Calculated properties

crystal	space group	system	experiment	theory	remark	result
La2AuAs2O	C2/m	-	-	r2SCAN with spin–orbit coupling	The undoped crystal's own electrons and holes change the coefficient by 10 μV/K or more up to 10¹⁹ per cm³ at 300 K, up to 10²⁰ at 600 K and up to 10²⁰ at 900 K, and the second set's often at heavier doping and lower temperature too. Those values, of which some even have their sign reversed, hang on the gap, and on giving electrons and holes the same relaxation time. r2SCAN usually makes a gap too narrow. HSE06 gives these bands a gap of 0.27 eV	intrinsic σ/τ at 300 K 0.26 ×10¹⁸ per Ω m s; intrinsic σ/τ at 600 K 2.1 ×10¹⁸ per Ω m s; intrinsic σ/τ at 900 K 5.1 ×10¹⁸ per Ω m s
tetragonal ordered Mg0.75Cd0.25Te	P-4m2, tetragonal	-	-	r2SCAN and r2SCAN+rVV10	signs depend on the cell's orientation	Pockels tensor component r51 2.55 pm/V; Pockels tensor component r13 2.48 pm/V
ZnInGaTe2Se2	C2	-	-	r2SCAN+rVV10 and r2SCAN	-	Fröhlich coupling constant α for holes 0.594; binding energy of the hole polaron 14 meV; hole-polaron mass m_pol 0.34 m_0; average energy of the polar longitudinal-optic modes 24 meV
tetragonal K2RaSnTe4	I-42m, tetragonal	-	-	r2SCAN+rVV10	-	E_form -1.1 eV/atom
trigonal AlF9In2	P321, trigonal	-	-	r2SCAN	signs depend on the cell's orientation	electronic contribution to the Pockels coefficient r41 0.00 pm/V; electronic contribution to the Pockels coefficient r11 0.09 pm/V
cubic Cs2I6Te	Fm-3m, cubic	electrons in the conduction band	-	HSE06 with spin–orbit coupling	-	thermopower S with 1e+18 carriers/cm³ at 600 K -545 μV/K; thermopower S with 1e+19 carriers/cm³ at 600 K -348 μV/K; thermopower S with 1e+20 carriers/cm³ at 600 K -165 μV/K; thermopower S with 1e+21 carriers/cm³ at 600 K -37 μV/K
MgSiAsP	Cc	-	-	r2SCAN	-	slope of E_g(T) at 300 K from lattice expansion alone 0.05 meV/K; implicit (lattice dilation) part of the zero-point bandgap correction 12 meV; implicit (lattice dilation) shift of E_g at 300 K from its static-lattice value 29 meV
Mn3(P2O7)2	P-1	-	-	r2SCAN+U	has imaginary modes	most negative phonon frequency -98 1/cm
orthorhombic Ga2GeLi2S6	Fdd2, orthorhombic	-	-	r2SCAN	-	mean phonon frequency ⟨ω⟩ for Li atoms 210 1/cm; mean phonon frequency ⟨ω⟩ for Ga atoms 186 1/cm; mean phonon frequency ⟨ω⟩ for Ge atoms 211 1/cm; mean phonon frequency ⟨ω⟩ for S atoms 249 1/cm
triclinic Bi2La4O9	P1, triclinic	mobile holes (h⁺)	-	HSE06 with spin–orbit coupling	-	thermopower S with 1e+18 carriers/cm³ at 900 K 750 μV/K; thermopower S with 1e+19 carriers/cm³ at 900 K 552 μV/K; thermopower S with 1e+20 carriers/cm³ at 900 K 353 μV/K; thermopower S with 1e+21 carriers/cm³ at 900 K 153 μV/K
rhombohedral CsPt2Se3	R-3m, rhombohedral	-	-	HSE06 with spin–orbit coupling	-	intrinsic σ/τ at 900 K 0.00089 ×10¹⁸ per Ω m s
monoclinic C12H16K2N12O16Zn	C2/m, monoclinic	-	-	r2SCAN+rVV10	without LO-TO splitting	highest-frequency Γ mode without LO–TO splitting 3451 1/cm
orthorhombic Ba2MnSe5Zr	Cmc21, orthorhombic	-	-	r2SCAN+rVV10	-	mean phonon frequency ⟨ω⟩ for Ba atoms 88 1/cm; mean phonon frequency ⟨ω⟩ for Mn atoms 164 1/cm; mean phonon frequency ⟨ω⟩ for Zr atoms 135 1/cm; mean phonon frequency ⟨ω⟩ for Se atoms 133 1/cm
monoclinic Lu2O5Si	P21/c, monoclinic	electrons in the conduction band	-	r2SCAN with spin–orbit coupling	-	thermopower S with 1e+18 carriers/cm³ at 900 K -543 μV/K; thermopower S with 1e+19 carriers/cm³ at 900 K -346 μV/K; thermopower S with 1e+20 carriers/cm³ at 900 K -162 μV/K
RbZn(SO4)Cl	P21/c	-	-	r2SCAN	-	formation energy relative to the convex hull 0.0 meV atom⁻¹; energy of cohesion 4.01 eV/atom; density 3.21 g cm⁻³
rhombohedral Mg2P2Se6	R-3, rhombohedral	mobile holes (h⁺)	-	r2SCAN with spin–orbit coupling	-	thermopower S with 1e+18 carriers/cm³ at 900 K 726 μV/K; thermopower S with 1e+19 carriers/cm³ at 900 K 528 μV/K; thermopower S with 1e+20 carriers/cm³ at 900 K 330 μV/K; thermopower S with 1e+21 carriers/cm³ at 900 K 138 μV/K
monoclinic CaF8In2	C2/m, monoclinic	at 300 kelvin	-	r2SCAN	-	cubic anharmonicity of the forces at classical thermal amplitudes as a percentage of the harmonic term 20; percent 4-phonon contribution to τ⁻¹ of heat-carrying phonons 24; percentage of lattice thermal conductivity from wave-like tunnelling 20
trigonal CaRe3(OH)3S4·3H2O	P-3, trigonal	-	-	r2SCAN+rVV10	without LO-TO splitting	highest-frequency Γ mode without LO–TO splitting 3652 1/cm
orthorhombic Ca2GeN4Sn	Pmn21, orthorhombic	-	-	r2SCAN	-	ε_∞ 5.54; ionic dielectric constant 5.44; RI 2.35; birefringence 0.243; normal-incidence reflectance below the band gap 0.163; electronic part of the polarisability (α_el) 17.5 Å³ per formula unit
trigonal AgAsO6Te	P-31c, trigonal	-	-	r2SCAN	-	vibrational free energy F_vib at T = 50 K 72 meV atom⁻¹; vibrational free energy F_vib at T = 100 K 70 meV atom⁻¹; vibrational free energy F_vib at T = 200 K 60 meV atom⁻¹; vibrational free energy F_vib at T = 298 K 44 meV atom⁻¹; vibrational free energy F_vib at T = 600 K -42 meV atom⁻¹; vibrational free energy F_vib at T = 1000 K -210 meV atom⁻¹
orthorhombic Cu2S2SeSi	Imm2, orthorhombic	-	-	r2SCAN	-	effective e_33 along the optimum direction 0.09 C m⁻²; max. longitudinal piezo coefficient d 1.0 pC/N; max. shear d coefficient 2.3 pC/N; absolute hydrostatic piezoelectric constant d_h 0.0 pC/N; maximum longitudinal piezoelectric voltage coefficient g_33* 9.9 mV m/N; largest electromechanical coupling k_t² 0.1 %
rhombohedral As2CaIn2	R-3m, rhombohedral	at 600 kelvin	-	r2SCAN+rVV10	-	a-axis κ_ph within one 100 nm crystallite 2.1 W m⁻¹ K⁻¹; κ_L along b in a single 100 nm grain 2.1 W m⁻¹ K⁻¹; single-grain lattice thermal conductivity κ_l (c axis, 100 nm grain) 1.8 W m⁻¹ K⁻¹
GaPO2S2	C2	-	-	r2SCAN	-	peak center of the strongest Raman line 308 1/cm; percentage contribution of the strongest mode to the total integrated Raman intensity 44; scattering efficiency of the strongest Raman-active phonon 390 ×10⁻⁹ per cm per sr; Raman efficiency (total) 880 ×10⁻⁹ per cm per sr; average electronic dielectric constant 3.66
fluorite-type NiSi2	-	-	plasma energy = 4.6 eV	r2SCAN	-	plasma frequency 5.4 eV; v_F,rms 0.73 ×10⁶ m/s; total DOS at the Fermi level (both spins) 0.27 per eV per atom; EPC constant λ 0.27; transport electron-phonon coupling constant 0.31; energy below which phonons contribute 50% of the transport coupling constant λ_tr 20 meV